First-principles data

Hf3Au4 [I4/mmm] by DFT (r2SCAN) => shear modulus 66 GPa, Young's modulus 175 GPa
inverse spinel Mg2SnO4(001) surface [Imma] by DFT (r2SCAN) => surface energy 1.4 J/m²
HfZr4O(31-1) surface [C2/c] by r2SCAN+rVV10 => surface energy 2.2 J/m²
La3Si2 [P4/mbm] by r2SCAN+rVV10 (remark: the magnetic order is undecided) => net moment 0.1 μB per atom
Ga3BN4(010) surface [Cm] by r2SCAN+rVV10 => surface energy 1.6 J/m²
Sc3SbS(101) surface [C2/c] by r2SCAN+rVV10 => surface energy 1.0 J/m²
K2ZrI6 [R-3] by r2SCAN+rVV10 => energy of formation -1.4 eV per atom
BiIn2AsS6 [Cm] by r2SCAN+rVV10 => computed band gap 1.1 eV
Ba3Ga3SbSi2O14 [P321] by DFT (r2SCAN) => density 5.21 g/cm³, energy above competing phases -40 meV/atom, cohesive energy 5.54 eV/atom
Zr7GeMo4O16(PO4)8 [P1] by hybrid DFT (HSE06) => computed band gap 4.8 eV
Fe14AlGe [Cmmm], element: Fe by r2SCAN, contact part => contact hyperfine field at Fe 31.6 T
Ti16Ga8Ge16Si8B [Pmm2], ISPIN = 1 by DFT (r2SCAN) => density 6.00 g/cm³, cohesive energy 4.57 eV/atom, states at Fermi level 0.281 per eV per atom
ordered ErTe0.5S0.5(01-12) surface [R3m] by RPBE (remark: on the Er side of (01−12), nearest to Er) => barrier to splitting gaseous H2 in RPBE 0.08 eV, transition-state energy for splitting H2 in RPBE 0.08 eV
HfNbC2 [R-3m], (10-14) surface by DFT (r2SCAN) => surface energy 1.7 J/m²
BiSc3S6 [C2/c] by r2SCAN+D4 => bulk modulus 55 GPa
alpha-Y(10-10) surface by DFT (r2SCAN) => work function 3.4 eV [lab value: Y (hcp, P63/mmc): work function = 3.1 eV (polycrystal)]
LuPtP [P-6m2] by DFT (r2SCAN) => density 12.22 g/cm³, energy above competing phases -23 meV/atom, cohesive energy 5.88 eV/atom, states at Fermi level 0.32 per eV per atom
Bi2Te2S [R-3m] by HSE06+D3 => volume 30 Å³ per atom [lab value: volume = 32.29 Å³/atom (diffraction)]
α-PbBiVO5 by DFT (r2SCAN) => shear modulus 18 GPa, Young's modulus 42 GPa
BeAl2SiN4 [Pc] by DFT (r2SCAN) => volume 9 Å³ per atom
Sb4P3O16Se [Cm] by vdW-DF-cx => energy of formation -1.6 eV per atom
Sr4Ru3O10 [Cmce], (100) surface by DFT (r2SCAN) => work function 2.0 eV
Nb2MoB2(201) surface [P4/mbm] by DFT (r2SCAN) (remark: on (201), N next to Mo and Nb, H to B and Nb) => barrier to splitting adsorbed NH3 in r2SCAN 0.70 eV, energy of NH3's fragments side by side in r2SCAN -2.07 eV, transition-state energy for splitting NH3 in r2SCAN -0.435 eV
Cs2GeSe3 [C2/m] by DFT (r2SCAN) => density 4.11 g/cm³, energy above competing phases -32 meV/atom, cohesive energy 3.21 eV/atom [lab value: Cs2GeSe3 (monoclinic): density = 4.248 g/cm³ (calculated from X-ray cell)]
La3SbI3 [I4132] by DFT (r2SCAN) => bulk modulus 28 GPa
SrMn(SeO3)2 [P21/c] by r2SCAN+U => volume 16 Å³ per atom [lab value: volume = 15.74 Å³/atom (298 K, diffraction)]
Li12AuPa3Se16 [C2] by DFT (r2SCAN) => net moment 0.0 μB per atom
YCoGe [Pnma] by DFT (r2SCAN) => energy of formation -0.6 eV per atom
SrSi4O9 [P321] by DFT (r2SCAN) => shear modulus 71 GPa, Young's modulus 179 GPa
Li2TaNbO6 [R3], Nb-on-Li antisite (Nb_Li) by r2SCAN, against HSE06's band edges => defect's deepest level, from the nearer band edge 1.38 eV
Co11AuGa24 [I4/mmm] by DFT (r2SCAN) => shear modulus 61 GPa, Young's modulus 158 GPa
Cd2ZnTe2Se [Cc] by r2SCAN+rVV10 => net moment 0.0 μB per atom